Simulation summary

[r2SCAN meta-GGA] Mg2Cu3S4Te (No. 160), ε_[0001] = -1.5%, uniaxial: lattice constant a = 3.857 Å, lattice constant c = 48.45 Å, density = 3.951 g/cm³, mean distance to the nearest neighbour = 2.332 Å, shortest distance from Te to its first shell of neighbours = 2.722 Å, longest distance from Te to its first shell of neighbours = 2.841 Å
[GGA-PBEsol] NiGaO3 (P63/mmc): lattice constant a = 3.133 Å, lattice constant c = 11.59 Å, density = 5.945 g/cm³, mean distance to the nearest neighbour = 1.928 Å, shortest distance from O to its first shell of neighbours = 1.809 Å, longest distance from O to its first shell of neighbours = 2.026 Å
[r2SCAN meta-GGA] CaSc2In3 (P4/mmm): lattice constant a = 3.642 Å, lattice constant c = 10.94 Å, density = 5.431 g/cm³, mean distance to the nearest neighbour = 3.118 Å
[GGA-PBEsol] SrCaMgGa (F-43m): lattice constant a = 7.689 Å, density = 3.239 g/cm³, mean distance to the nearest neighbour = 3.330 Å
[r2SCAN meta-GGA] strontium copper oxide Sr2Cu3O5 (No. 65): lattice constant a = 3.915 Å, lattice constant b = 19.33 Å, lattice constant c = 3.473 Å, density = 5.634 g/cm³, mean distance to the nearest neighbour = 2.047 Å, mean distance from Sr to its 8 nearest neighbours = 2.619 Å [experiment: a = 3.929 Å (290 K, powder X-ray diffraction, on the paper's own axes)]
[r2SCAN meta-GGA] Ti2TaMo3 intermetallic (No. 6): lattice constant a = 4.383 Å, lattice constant b = 3.203 Å, lattice constant c = 7.252 Å, density = 9.657 g/cm³, mean distance to the nearest neighbour = 2.716 Å, mean distance from Ta to its 14 nearest neighbours = 2.950 Å
[r2SCAN meta-GGA] Ga2AlP2As (No. 8): lattice constant a = 12.96 Å, lattice constant b = 3.912 Å, lattice constant c = 5.524 Å, density = 3.974 g/cm³, mean distance to the nearest neighbour = 2.377 Å, β of the conventional cell = 115.2 °
[r2SCAN meta-GGA] B2 PdCu (No. 221), at a pressure of 8 GPa: lattice constant a = 2.939 Å, density = 11.12 g/cm³, mean distance to the nearest neighbour = 2.545 Å, shortest distance from Cu to its first shell of neighbours = 2.545 Å, longest distance from Cu to its first shell of neighbours = 2.545 Å, change in volume = -4.065 % [experiment: PdCu (CsCl type (B2), Pm-3m) at ambient pressure: a = 2.995 Å]
[r2SCAN meta-GGA] Y6Ge3Se2S (No. 12), biaxial ε_∥ = -0.75%, (001) plane: lattice constant a = 7.062 Å, lattice constant b = 12.23 Å, lattice constant c = 7.175 Å, density = 5.340 g/cm³, mean distance to the nearest neighbour = 2.871 Å, shortest distance from S to its first shell of neighbours = 2.915 Å
[r2SCAN meta-GGA] Pb3MgSe2Te2 (No. 160), biaxial ε_∥ = +2%, (10-10) plane: lattice constant a = 4.339 Å, lattice constant c = 44.31 Å, density = 7.175 g/cm³, mean distance to the nearest neighbour = 3.004 Å, shortest distance from Se to its first shell of neighbours = 2.761 Å, longest distance from Se to its first shell of neighbours = 3.273 Å
[r2SCAN meta-GGA] YAlGe (P21/m): lattice constant a = 4.030 Å, lattice constant b = 5.763 Å, lattice constant c = 5.609 Å, density = 5.148 g/cm³, mean distance to the nearest neighbour = 2.787 Å, mean distance from Y to its 9 nearest neighbours = 3.080 Å
[r2SCAN meta-GGA] barium rhodium niobium oxide Ba2RhNbO6 (No. 225): lattice constant a = 8.098 Å, density = 7.085 g/cm³, mean distance to the nearest neighbour = 2.173 Å
[r2SCAN meta-GGA] strontium iridium cobalt silicide Sr2IrCoSi2 (No. 115): lattice constant a = 3.995 Å, lattice constant c = 8.994 Å, density = 5.582 g/cm³, mean distance to the nearest neighbour = 2.621 Å
[r²SCAN+D3(BJ)] NbMo3S2Se6 (No. 156): lattice constant a = 3.305 Å, lattice constant c = 25.57 Å, density = 6.308 g/cm³, mean distance to the nearest neighbour = 2.503 Å
[GGA-PBEsol] K5AuO2S (No. 123): lattice constant a = 5.200 Å, lattice constant c = 8.989 Å, density = 3.119 g/cm³, mean distance to the nearest neighbour = 2.483 Å
[r2SCAN meta-GGA] Cu3Ni intermetallic (No. 166): lattice constant a = 7.966 Å, lattice constant c = 2.439 Å, density = 9.267 g/cm³, mean distance to the nearest neighbour = 2.439 Å
[HSE06 hybrid DFT] Zn2SnSiP4 (I-4): lattice constant a = 5.533 Å, lattice constant c = 10.91 Å, density = 3.990 g/cm³, mean distance to the nearest neighbour = 2.325 Å, mean distance from P to its 4 nearest neighbours = 2.388 Å
[r2SCAN meta-GGA] Y2Ir2Cu (Immm): lattice constant a = 4.191 Å, lattice constant b = 5.675 Å, lattice constant c = 8.199 Å, density = 10.66 g/cm³, mean distance to the nearest neighbour = 2.704 Å, shortest distance from Y to its first shell of neighbours = 2.860 Å
[HSE06 hybrid DFT] ordered Cd0.75Zn0.25Se (No. 121): lattice constant a = 6.034 Å, lattice constant c = 12.04 Å, density = 5.442 g/cm³, mean distance to the nearest neighbour = 2.548 Å
[r2SCAN meta-GGA] CaCo2SiSb (No. 107): lattice constant a = 3.975 Å, lattice constant c = 10.77 Å, density = 6.006 g/cm³, mean distance to the nearest neighbour = 2.461 Å
[HSE06 hybrid DFT] gold iridium sulfide AuIrS2 (No. 166), ε_[0001] = -1%, uniaxial: lattice constant a = 3.604 Å, lattice constant c = 20.46 Å, density = 9.809 g/cm³, mean distance to the nearest neighbour = 2.306 Å, shortest distance from Au to its first shell of neighbours = 2.287 Å, longest distance from Au to its first shell of neighbours = 2.287 Å
[GGA-PBEsol] BaSrMg2 (P4/mmm): lattice constant a = 5.969 Å, lattice constant c = 4.167 Å, density = 3.059 g/cm³, mean distance to the nearest neighbour = 3.640 Å
[r2SCAN meta-GGA] magnesium cadmium zinc sulfide MgCd2Zn2S5 (No. 160): lattice constant a = 3.973 Å, lattice constant c = 49.23 Å, density = 3.999 g/cm³, mean distance to the nearest neighbour = 2.405 Å
[r2SCAN meta-GGA] Ti4C2PSe (P-6m2): lattice constant a = 3.227 Å, lattice constant c = 11.53 Å, density = 5.196 g/cm³, mean distance to the nearest neighbour = 2.270 Å